DFT results

DFT-HSE06 predicts that Be2MgTe3 [Cc] has a calculated smallest direct band-gap energy E_g,dir of 3.11 eV.
DFT-HSE06 predicts that CdHgMg2Se4 [I-42m] has a calculated smallest direct band-gap energy E_g,dir of 1.98 eV.
DFT-HSE06 predicts that Aurivillius-phase SrBi2Ta2O9 [Cmc21] has a calculated smallest direct band-gap energy E_g,dir of 3.75 eV and a calculated E_g^SOC of 3.74 eV. Measurements on SrBi2Ta2O9 (Cmc21) find a band gap of 3.94 eV (photoconductivity).
DFT-HSE06 gives MoY6O12 [R-3] a calculated smallest direct band-gap energy E_g,dir of 3.72 eV and a calculated E_g^SOC of 3.64 eV.
DFT-HSE06 gives SnZn2SiN4 [Pc] a calculated smallest direct band-gap energy E_g,dir of 3.00 eV and a calculated E_g^SOC of 2.92 eV.
DFT-HSE06 predicts that Al5Bi3O12 [Ia-3d] has a calculated smallest direct band-gap energy E_g,dir of 4.62 eV, a calculated E_g^SOC of 3.82 eV, a density ρ of 6.89 g/cc and an energy relative to competing phases of 70 meV per atom.
DFT-HSE06 gives Nb2BaK2O7 [I4/mmm] a calculated smallest direct band-gap energy E_g,dir of 3.24 eV.
DFT-HSE06 gives CdAg2SiSeS3 [Pmn21] a calculated smallest direct band-gap energy E_g,dir of 1.90 eV.
DFT-HSE06 predicts that CdCa2SrO4 [R-3m] has a calculated smallest direct band-gap energy E_g,dir of 4.15 eV.
DFT-HSE06 predicts that LaIrO3 [Pnma] has a calculated smallest direct band-gap energy E_g,dir of 2.30 eV.
HSEsol predicts that Sn3GeO5 [P21] has a calculated smallest direct band-gap energy E_g,dir of 2.52 eV, a calculated E_g^SOC of 2.15 eV, a density ρ of 5.89 g/cc and an energy relative to competing phases of 104 meV per atom.
DFT-HSE06 gives monoclinic monocalcium gallate a calculated smallest direct band-gap energy E_g,dir of 4.87 eV, a calculated E_g^SOC of 4.87 eV, a density ρ of 4.32 g/cc and an energy relative to competing phases of 3 meV per atom.
DFT-HSE06 gives CuY2RbS4 [Cmcm] a calculated smallest direct band-gap energy E_g,dir of 2.08 eV and a calculated E_g^SOC of 1.93 eV.
DFT-HSE06 predicts that CdCuAgSiS4 [I-4] has a calculated smallest direct band-gap energy E_g,dir of 2.15 eV, a calculated E_g^SOC of 2.13 eV, a density ρ of 4.38 g/cc and an energy relative to competing phases of 13 meV per atom.
DFT-HSE06 predicts that MoMg3O6 [R-3] has a calculated smallest direct band-gap energy E_g,dir of 3.95 eV and a calculated E_g^SOC of 3.82 eV.
DFT-HSE06 predicts that SnGe2O6 [C2/c] has a calculated smallest direct band-gap energy E_g,dir of 4.28 eV and a calculated E_g^SOC of 4.16 eV.
DFT-HSE06 gives ordered Cd0.2Zn0.8S [P3m1] a calculated smallest direct band-gap energy E_g,dir of 2.59 eV, a calculated E_g^SOC of 2.56 eV, a density ρ of 4.22 g/cc and an energy relative to competing phases of 21 meV per atom. When Cd0.2Zn0.8S (alloy, F-43m) is measured, the band gap is 3.25 eV (film, 190 nm, optical absorption).
DFT-HSE06 predicts that BaGe2P2 [P42mc] has a calculated smallest direct band-gap energy E_g,dir of 1.30 eV.
DFT-HSE06 predicts that SnGe2Si [I-42d] has a calculated smallest direct band-gap energy E_g,dir of 1.05 eV, a calculated E_g^SOC of 0.87 eV, a density ρ of 4.92 g/cc and an energy relative to competing phases of 43 meV per atom.
DFT-HSE06 predicts that GeSb4Se7 [P-3m1] has a calculated smallest direct band-gap energy E_g,dir of 0.38 eV and a calculated E_g^SOC of 0.27 eV.
DFT-HSE06 gives RbK2BiSe3 [P213] a calculated smallest direct band-gap energy E_g,dir of 2.99 eV and a calculated E_g^SOC of 2.59 eV.
DFT-HSE06 predicts that CH3ON5 [Cc] has a calculated smallest direct band-gap energy E_g,dir of 4.49 eV.
DFT-HSE06 predicts that SrO [Pm-3m] has a calculated smallest direct band-gap energy E_g,dir of 4.39 eV. In the lab, SrO (phase not stated) shows a smallest direct gap of 5.79 eV (2 K, at X).
DFT-HSE06 gives spinel tritin tetranitride [Fd-3m] a calculated smallest direct band-gap energy E_g,dir of 1.71 eV. In experiments on Sn3N4 (Fd-3m), the band gap is 1.55 eV (γ, spinel).
DFT-HSE06 predicts that BiPr3O6 [R-3] (remark: 4f levels left out) has a calculated smallest direct band-gap energy E_g,dir of 3.85 eV.
DFT-HSE06 predicts that Ba3MoO6 [R-3] has a calculated smallest direct band-gap energy E_g,dir of 3.80 eV.
DFT-HSE06 gives chalcopyrite-type CuPN2 a calculated smallest direct band-gap energy E_g,dir of 3.60 eV.
DFT-HSE06 predicts that GaZnLuO4 [C2/m] has a calculated smallest direct band-gap energy E_g,dir of 4.14 eV.
DFT-HSE06 gives PdK2S2 [Immm] a calculated smallest direct band-gap energy E_g,dir of 2.86 eV and a calculated E_g^SOC of 2.26 eV.
DFT-HSE06 gives rubidium triborate [P212121] a calculated smallest direct band-gap energy E_g,dir of 7.23 eV.
DFT-r2SCAN predicts that spinel magnesium orthogermanate has a calculated smallest direct band-gap energy E_g,dir of 4.04 eV. Measurements on Mg2GeO4 (spinel, Fd-3m) find an optical gap of 5.1 eV (film, spectroscopic ellipsometry).
DFT-HSE06 predicts that SnTi3O8 [P2] has a calculated smallest direct band-gap energy E_g,dir of 4.17 eV and a calculated E_g^SOC of 4.01 eV.